| compound | space group | observed | method | remark | result |
|---|---|---|---|---|---|
| Li₂AgCuF₆ | R3̄ | - | DFT-HSE06 | - | formation energy -2.09 eV/atom |
| Hf₆CoGa₂ | P6̄2m | - | DFT-PBE | - | density 12.10 g/cm³; energy above competing phases -17 meV/atom; cohesive energy 5.80 eV/atom; states at Fermi level 1.23 per eV per atom |
| Sr3V2O8 | R-3m | volume = 14.10 Å³/atom (diffraction) | DFT-r2SCAN | - | volume 14.1 Å³/atom |
| johannsenite (CaMnSi₂O₆) | - | - | r2SCAN+U | - | shear modulus 58 GPa; Young's modulus 146 GPa |
| Ca₃CdCr₈O₁₆ | Pm | - | r2SCAN+U | - | volume 10.3 Å³/atom |
| Cs2HgZnF6 | Fm-3m | - | G0W0@r2SCAN, before the exciton | - | calculated band gap by G0W0, before the exciton 4.96 eV |
| Ce₂CoGe₆ | Amm2 | - | DFT-r2SCAN | - | density 7.11 g/cm³; energy above competing phases 68 meV/atom; cohesive energy 4.46 eV/atom; states at Fermi level 0.61 per eV per atom |
| LiCuO | P4/mmm | - | r2SCAN+rVV10 | - | net magnetic moment 0.00 μB/atom |
| Li₆PtS₂ | Immm | - | DFT-PBE | - | density 3.42 g/cm³; energy above competing phases 127 meV/atom; cohesive energy 3.33 eV/atom |
| CdAuI₃ | I4₁22 | - | DFT-PBE | - | formation energy -0.38 eV/atom |
| Lu₂MoO₄(SeO₃)₂ | P1̄ | - | the Bethe-Salpeter equation (on r2SCAN's bands) | - | binding energy of the lowest singlet exciton by the Bethe-Salpeter equation 0.971 eV; separation of the lowest singlet from the first that isn't dark 7 meV; height of the lowest singlet exciton above the lowest triplet 420.4 meV |
| KSiB3 | R-3m | - | DFT-r2SCAN | - | electronic permittivity by r2SCAN 7.41 |
| Cu₂V₃Cl₈ | R3̄m | - | r2SCAN+rVV10 | - | net magnetic moment 0.00 μB/atom |
| Cr₂OsO₆ | P4₂/mnm | - | DFT-HSE06 | - | band gap by HSE06 0.71 eV |
| TaGa₃ | I4/mmm | - | DFT-PBE | - | density 10.09 g/cm³; energy above competing phases 7 meV/atom; cohesive energy 4.16 eV/atom; states at Fermi level 0.21 per eV per atom |
| NaCdSb | Pnma | - | DFT-r2SCAN | - | calculated band gap 0.44 eV |
| RbMgRu₄SiAs₃ | I4/mmm | - | DFT-r2SCAN | - | volume 19.6 Å³/atom |
| VNBr2 | C2/m | - | r2SCAN+rVV10 | - | formation energy -1.02 eV/atom |
| Li₂ZnO₂ | I4̄2d | - | r2SCANh | - | volume 10.2 Å³/atom |
| K₃₅F₃₇ | P1̄ | - | r2SCAN+rVV10 | - | net magnetic moment 0.00 μB/atom |
| RhSi₅C₄ | P4̄m2 | - | DFT-PBE | - | density 4.34 g/cm³; energy above competing phases 257 meV/atom; cohesive energy 6.07 eV/atom; states at Fermi level 0.43 per eV per atom |
| Li₄Sr₃Ge₂N₆ | C2/m | - | DFT-PBE | - | density 4.36 g/cm³; cohesive energy 3.93 eV/atom |
| TiMo₂C₂ | Pbcn | - | DFT-PBEsol | - | formation energy -0.49 eV/atom |
| Li₂RhAs | P4/nmm | - | DFT-r2SCAN | - | volume 13.4 Å³/atom |
| NaCl-type cerium nitride | - | - | DFT (LDA) | - | net magnetic moment 0.00 μB/atom |
| SrCu₉Sn₄ | I4/mcm | - | DFT-r2SCAN | - | net magnetic moment 0.00 μB/atom |
| RbFeCl4 | R3 | - | r2SCAN+U+rVV10 | - | formation energy -1.45 eV/atom |
| BaAlSiH | P3̄m1 | - | DFT-r2SCAN | - | volume 21.4 Å³/atom |
| LiPrPb₆ | P6₃/mmc | - | DFT-r2SCAN | 4f moments left out | net magnetic moment 0.00 μB/atom |
| Eu₂AlGe₂ | P4/mbm | - | DFT-r2SCAN | - | calculated band gap 0.00 eV |
| LiLuO₂ | C2/c | - | DFT-HSE06 | - | net magnetic moment 0.00 μB/atom |
| Si₂O₃F₂ | I2₁3 | - | DFT-r2SCAN | - | density 1.51 g/cm³; energy above competing phases 21 meV/atom; cohesive energy 5.94 eV/atom |